Calculated properties

r2SCAN run on Zr3Nb2Sn2Ge in Ima2 finished: atomic volume = 20.1 Å3/atom
r2SCAN run on EuTiCr₃As₅ in Pnma, #62 finished: atomic volume = 18.8 Å3/atom
r2SCAN run on CuInO in P1 finished: atomic volume = 13.6 Å3/atom
r²SCAN+U run on CaLa₃Mn₂TiNbO₁₂ in P1, #1 finished: atomic volume = 12.8 Å3/atom
r2SCAN run on MnRhGe in P6₃/mmc, #194 finished: atomic volume = 14.4 Å3/atom; vs experiment: MnRhGe (Ima2): volume 14.71 Å³/atom (diffraction)
r2SCAN run on Sr₃O₂(SO₄) in C2/m, #12 finished: atomic volume = 15.4 Å3/atom
r2SCAN run on InAlSn in P2 finished: atomic volume = 26.4 Å3/atom
r2SCAN run on MnFeAl₂ in I4/mmm, #139 finished: atomic volume = 13.4 Å3/atom